* ZnBeF4 in Cmcm: r2SCAN density ρ 3.81 g/cm3, E_hull (compound itself excluded from the hull) 34 meV per atom, cohesive energy per atom 4.48 eV/atom
* AsGe (100) in I4mm: r2SCAN surface energy per unit area 0.37 J/m^2
* O2Pd in P-3m1, start: r²SCAN: G0W0@r²SCAN smallest direct energy gap from single-shot GW with r²SCAN orbitals and eigenvalues 2.33 eV, difference between the direct and fundamental band gaps (G0W0 from r2SCAN) 0.42 eV
* zircon DyO4V: r2SCAN volume per atom 13.2 Å³/atom [experimental value: volume = 13.34 Å³/atom (diffraction)]